{"compound": "orthorhombic ordered TaW₀.₅Mo₀.₅Se₄", "space_group": "Pmm2, no. 25", "method": "AM05", "remark": "doubtful", "density of states within about 0.4 eV of the Fermi level [states/eV per atom]": 0.469}
{"compound": "Cr₄S₃OBr₄", "system": "two-dimensional crystal, +2% biaxial strain in its plane", "method": "DFT (LDA)", "remark": "doubtful", "ionization potential [eV]": 5.8}
{"compound": "orthorhombic LaPt", "space_group": "Cmcm, no. 63", "method": "DFT-r2SCAN", "density of states within about 0.2 eV of the Fermi level [states/eV per atom]": 0.730, "mean Fermi velocity [10⁵ m/s]": 5.559, "melting point [K]": 1625}
{"compound": "trigonal Au₅Pd₃Sn₈", "space_group": "P3̄m1, no. 164", "system": "+0.75% biaxial strain in the (0001) plane", "method": "WC", "density of states within about 0.4 eV of the Fermi level [states/eV per atom]": 0.389}
{"compound": "rhombohedral LaBi₂FeO₆", "space_group": "R3, no. 146", "system": "at 10 GPa", "method": "DFT-r2SCAN", "volume [Å³ per atom]": 14}
{"compound": "L21 Cu₂CoSn", "system": "at 8 GPa", "method": "DFT-r2SCAN", "remark": "doubtful: the run may have ended in a false, metastable or unconverged electronic or spin state", "density of states within about 0.2 eV of the Fermi level [states/eV per atom]": 0.829, "mean Fermi velocity [10⁵ m/s]": 3.432, "spin polarisation near the Fermi level [%]": -65.38, "largest spin moment on one atom [μB]": 1.392}
{"compound": "rhombohedral Al₂NP", "space_group": "R3̄m, no. 166", "method": "DFT-PBE", "elastic constant C13 [GPa]": 92.52, "elastic constant C33 [GPa]": 310.7, "elastic constant C44 [GPa]": 72.09, "Drude plasma energy (mean over directions) [eV]": 5.670, "Drude plasma energy (in the basal plane) [eV]": 6.142, "Drude plasma energy (along c) [eV]": 4.585}
{"compound": "HfSnS₂Te₂", "system": "two-dimensional crystal", "method": "DFT-PBEsol", "density of states within about 0.2 eV of the Fermi level [states/eV per atom]": 0.252}
{"compound": "L21 NbRu₂Al", "method": "PET-OMat-S (machine-learned potential)", "shear modulus (Hill average) [GPa]": 113.4, "Young's modulus (Hill average) [GPa]": 291.2, "elastic constant C11 [GPa]": 382.2, "elastic constant C12 [GPa]": 145.5, "elastic constant C44 [GPa]": 110.2, "Poisson's ratio (Hill average)": 0.284}
{"compound": "NaC", "space_group": "I41/acd", "observed": "volume = 18.12 Å³/atom (diffraction)", "method": "PBEsol+D3(BJ)", "volume [Å³ per atom]": 17}
{"compound": "InGa2P3", "space_group": "P3m1", "system": "-2% uniaxial strain along [0001]", "method": "DFT-PBEsol", "calculated smallest direct gap [eV]": 0.997}
{"compound": "La2NiZnSb4", "space_group": "P-4m2", "method": "DFT-PBE", "formation energy [eV per atom]": -0.7}